1. Ge2Sb4SeTe7 [Cm], 2D sheet, 1-layer-thick film: rVV10 (remark: doubtful) ionization potential (IP) 5.30 eV
2. zinc-blende GaSb(110) slab, film thickness 13.2 Å: r2SCAN computed min. direct gap 0.811 eV [experiment: bulk GaSb (zincblende, F-43m): band gap 0.81 eV (4 K)]
3. BiNa3(110) slab [Fm-3m], film thickness 5.4 Å: HSE06 computed min. direct gap 0.375 eV [experiment: BiNa3 (monolayer (single triple layer), (001) oriented, P63/mmc): band gap 0.44 eV (monolayer, film, 5 K, scanning tunnelling spectroscopy)]
4. BrPTi, neutral vacant Br site (VBr) in a sheet, supercell size: 36 atoms: r2SCAN (remark: doubtful) total magnetic moment per cell 1 μB
5. HfTa3(010) slab [Cmmm], film thickness 7.1 Å: LDA electronic density of states near the Fermi level (within about 0.2 eV) 1.570 states/eV per atom
6. Ga2SSe, 2D sheet: PW91 computed maximum gap around the Fermi energy 2.184 eV, computed occupied-unoccupied gap 2.184 eV
7. Mg4ZrN4 [P-43m], Cu substituting for Mg (site 2 of 2), 1 in 16: PBE substitution energy 1.81 eV
8. Nb3O10Ta [Pm]: SevenNet-0 (machine-learned potential) atomic volume 18.8 Å^3/atom